Within r2SCAN+rVV10, In7Ba2Li (space group P-4m2, No. 115) is found to have a volume of 29 Å³/atom.
Nb2LiB6 (space group P6/mmm, No. 191) was studied in r2SCAN+rVV10, where its volume equals 9 Å³/atom.
MgRb2GeTe4 (space group I-42m, No. 121) was studied in r2SCAN+rVV10, where its volume equals 35 Å³/atom.
AgIrTb4 (space group F-43m, No. 216) was studied in r²SCAN, where its volume equals 26 Å³/atom.
IrHfCa (space group P4/nmm, No. 129) was studied in r²SCAN, where its volume equals 24 Å³/atom.
Within HSE06, Al2Zn3S6 (space group R3, No. 146) is found to have a volume of 21 Å³/atom.
Within r2SCANh, CuZn2AlSe4 (space group I-42m) is found to have a volume of 22 Å³/atom.
Experiment gives KPO3 (Pnma) a volume of 17.11 Å³/atom (diffraction). KPO3 (space group P21/c, No. 14) (spin-unpolarized) was studied in HSE06, where its volume equals 17 Å³/atom.
Within r2SCAN+rVV10, Cd4Te3Se (space group Pmm2, No. 25) is found to have a volume of 33 Å³/atom.
Experiment gives SnLi2TeO6 (Pnn2) a volume of 10.89 Å³/atom (diffraction). SnLi2TeO6 (space group Pnn2, No. 34) was studied in HSEsol, where its volume equals 11 Å³/atom.
Al2Ag2TeSe3 (space group C2, No. 5) was studied in r2SCAN+rVV10, where its volume equals 26 Å³/atom.
Measurements on GaCuSe2 (I-42d) find a volume of 21.76 Å³/atom (293 K, diffraction). chalcopyrite GaCuSe2 was studied in HSE06, where its volume equals 22 Å³/atom.
TaNaN2 (space group Cm, No. 8) was studied in HSE06, where its volume equals 12 Å³/atom.
Mn2O4B (space group P21/c, No. 14) was studied in r2SCAN+U, where its volume equals 10 Å³/atom.
Experiment gives Ti2MgO5 (Cmcm) a volume of 11.37 Å³/atom (diffraction). karrooite (Ti2MgO5) (space group Cmcm, No. 63) was studied in r²SCAN, where its volume equals 11 Å³/atom.
Within r2SCAN+U, pyroxene MnCaGe2O6 is found to have a volume of 12 Å³/atom.
Within r²SCAN, Ni5B3 (space group I4/mcm, No. 140) is found to have a volume of 8 Å³/atom.
CuMnSb2 (space group P-3m1, No. 164) was studied in r²SCAN, where its volume equals 20 Å³/atom.
PdTmP (space group Pnma, No. 62) was studied in r2SCAN+rVV10, where its volume equals 17 Å³/atom.
Pb3O2Se (space group Cmcm, No. 63) was studied in r²SCAN, where its volume equals 25 Å³/atom.
MgRb2SiTe4 (space group I-42m, No. 121) was studied in r²SCAN, where its volume equals 36 Å³/atom.
Zr6RuO (space group P-1) was studied in r²SCAN, where its volume equals 19 Å³/atom.
NiCuF6 (space group R-3, No. 148) was studied in r²SCAN, where its volume equals 11 Å³/atom.
ZrHf3N (space group Cm, No. 8) was studied in r2SCAN+rVV10, where its volume equals 19 Å³/atom.